First-principles data

At the HSE06 hybrid DFT level, CuLaO (space group P4/nmm, No. 129) shows a cell volume per atom of 20.3 Å³ per atom.
According to WC, Al2ScN3 (space group I-4m2, No. 119) (at 2.5 GPa) has a cell volume per atom of 11.6 Å³ per atom.
At the DFT (PBEsol) level, Al2GeS (space group I-42d, No. 122) (-1.5% biaxial strain in the (110) plane) shows a cell volume per atom of 21.4 Å³ per atom.
According to PET-OMat-S (machine-learned potential), Ti4TaNbMo6 (space group Cm) has a cell volume per atom of 16.3 Å³ per atom.
At the r2SCAN meta-GGA level, ZnMo (space group P2_1/m, No. 11) shows a cell volume per atom of 14.7 Å³ per atom.
According to DFT-LDA, LiIrSe2 (space group R-3m) (-1.5% biaxial strain in the (11-20) plane) has a cell volume per atom of 17.2 Å³ per atom.
According to r2SCAN meta-GGA, GaMn2LiO4 (space group I-42m, No. 121) (remark: not the ground state) has a cell volume per atom of 12.1 Å³ per atom.
At the DFT (PBEsol) level, MgCdO2 (space group Pmmn) shows a cell volume per atom of 11.3 Å³ per atom.
According to PBEsol+D3, CuLaBaS2Te (space group Cmcm, No. 63) has a cell volume per atom of 27.7 Å³ per atom.
At the HISS level, Zn6CuHf (space group P4/mmm, No. 123) shows a cell volume per atom of 15.0 Å³ per atom.
According to HISS, WSe3 (space group Im-3) (-1% biaxial strain in the (001) plane) has a cell volume per atom of 21.8 Å³ per atom.
In experiments on unstrained BP (F-43m), the volume is 11.68 Å³/atom (diffraction). At the BLYP level, zinc-blende BP (space group F-43m) (+2% uniaxial strain along [110]) shows a cell volume per atom of 12.3 Å³ per atom.
At the DFT (PBEsol) level, Zn2Hg3STe4 (space group Cm, No. 8) shows a cell volume per atom of 29.7 Å³ per atom.
At the SevenNet-l3i5 (machine-learned potential) level, Cs2KZrOBr5 (space group I4mm) shows a cell volume per atom of 37.0 Å³ per atom.
According to r2SCAN meta-GGA, In4Sb3Bi (space group P-43m) (+3% biaxial strain in the (001) plane) has a cell volume per atom of 37.0 Å³ per atom.
According to DFT (PBEsol), elpasolite LuLiCs2Cl6 has a cell volume per atom of 27.2 Å³ per atom.